DFT results

formula; space group; system; experimental value; theory; remark; result
zinc-blende HgSe; -; ε_biax = +1.5% in the (001) plane; -; Stillinger-Weber (force field); -; "E(ε) − E(0) 2.394 meV/atom; direction-averaged in-plane stress σip (positive for tension) 0.899 GPa"
monoclinic In₅AlP₄As₂; #8; -; -; PBE+D3(BJ); -; calculated Eg 0.52 eV
cubic BaTiO3; Pm-3m; -; band gap 3.41 eV (thermal gap from high-temperature equilibrium conductivity (above 600 C), conductivity minimum vs PO2); BLYP; -; calculated Eg 1.68 eV
CdBi2Te4; -; sheet; -; HSE06; -; calculated minimum direct band gap 1.569 eV
Pd₂TeSeS₂; -; 2D sheet, both in-plane lattice constants changed by +2%; -; PET-OMat-S (machine-learned potential); -; "E(ε) − E(0) 7.546 meV/atom; mean normal membrane stress (tension positive) 1.068 N/m"
monoclinic LuTaO₄; #13; -; -; PBE; -; closest interatomic contact involving tantalum 1.902 Å
beta-InGaO₃; -; external pressure of 5 GPa; -; PBE; -; "longest O bond length in the first coordination shell 1.880 Å; relative change in volume ΔV/V0 -3.546 %"
ZrNb2IrSi4; Pm; -; -; PBEsol; -; average distance from the Nb site to the atoms in its nearest-neighbour shell 2.879 Å
trigonal Cd₃SeTe₂; #156; [0001] axis strained uniaxially by -3.6%; -; LDA; -; mean ε_trans 1.135 %
SnSiO4; P21/c; at 5 GPa; -; PBEsol; -; "longest Si bond length in the first coordination shell 1.862 Å; relative change in volume ΔV/V0 -2.162 %"
trigonal Ta₄HfNbC₂N₄; #156; -; -; MACE-MPA-0 (machine-learned potential); -; average volume per atom 11.2 A^3/atom
wurtzite CdS; P63mc; -; -; SevenNet-0+D3(BJ) (machine-learned potential); -; energy difference ΔE with respect to the zincblende phase -0.76 meV/atom
cassiterite (SnO₂); -; -; C33 449.6 GPa (cassiterite (rutile structure), 298 K), C44 103.1 GPa (single crystal, 300 K); LDA; -; "c33 410.7 GPa; c44 83.53 GPa"
triclinic InGaAl₂Sb₄; #1; ordered P1 structure with 50% unlike-atom pairs; -; r²SCAN; -; calculated Eg 0.71 eV
Mg2SnPI3; P4/mmm; -; -; LDA (VWN); -; near-Fermi-level density of states (DOS, window half-width ≈ 0.2 eV) 0.144 states/eV per atom
orthorhombic Hf₃ZrN₄; #65; ε_biax = +0.75% in the (001) plane; -; PBEsol; -; "unit-cell parameter a 6.422 Å; b-axis length 9.083 Å; length of lattice vector c 3.169 Å; mass density 12.26 g/cm³; average nearest-neighbour interatomic distance 2.244 Å; shortest N–neighbor distance in the first coordination shell 2.224 Å"
trigonal In₂GaAs₂Sb; #164; -; -; optB88-vdW; doubtful: it includes the strain energy of another functional's geometry; E_f 0.00 eV/atom
monoclinic WTiRu₂O₈; #10; -; -; r²SCAN; -; average volume per atom 10.8 A^3/atom
trigonal Te; #152; ε_biax = -1.5% in the (10-10) plane; -; PET-MAD-S 1.6+D3(BJ) (machine-learned potential); -; lowest zone-center optical phonon frequency (negative if imaginary) 87.49 cm-1
rhombohedral Sn₃Ge₄Se₄Te₃; #160; -; -; PBE; doubtful: the gap is so narrow that the bands may be inverted; electron effective mass m* 0.11 m_e
trigonal Al₃AsSb₂; #156; ε_biax = -1% in the (10-10) plane; -; GW (G0W0 from PBE); -; calculated Eg 1.09 eV
orthorhombic RuNiCu; #42; in the CoNiCu lattice; -; LDA; -; calculated Eg 0.00 eV
PtSe2; -; sheet; -; PBE; -; ionization potential (IP) 5.73 eV
trigonal GaAl₃N₄; #156; ε_biax = -1% in the (0001) plane; -; PBEsol; without LO-TO splitting; highest optical phonon frequency at Γ 817 cm-1
MgC2; I4/mmm; -; -; PBEsol; -; average volume per atom 12.0 A^3/atom
hexagonal CdZnS₂; #186; ordered P3m1 structure with 50% unlike-atom pairs; -; Stillinger-Weber (force field); -; energy measured from that of the P3m1 ordering with an unlike-pair fraction of 25% 0.366 meV/atom
trigonal WMoN₂; #156; external pressure of 4 GPa; -; revPBE; -; near-Fermi-level density of states (DOS, window half-width ≈ 0.2 eV) 0.351 states/eV per atom
orthorhombic Ca₂Mg₂OF₆; #59; (001) biaxial strain, ε∥ = +2%, ε⊥ = 0; -; PBEsol; -; "average nearest-neighbour interatomic distance 2.100 Å; shortest O–neighbor distance in the first coordination shell 2.020 Å; longest O bond length in the first coordination shell 2.275 Å"
TiO₂(B); #12; external pressure of 6 GPa; TiO2 (TiO2 (B), C2/m): band gap 3.0 eV (n-type); PBEsol; -; calculated Eg 2.79 eV
rhombohedral TaWC₂; #166; -; -; AM05; doubtful: it includes the strain energy of another functional's geometry; E_f -0.26 eV/atom
NaAu5; P6/mmm; -; -; PET-OMAD-S (machine-learned potential); -; average volume per atom 19.9 A^3/atom
trigonal Co₂PtSi₆; #164; -; -; MACE-MPA-0 (machine-learned potential); -; bulk elastic modulus 173 GPa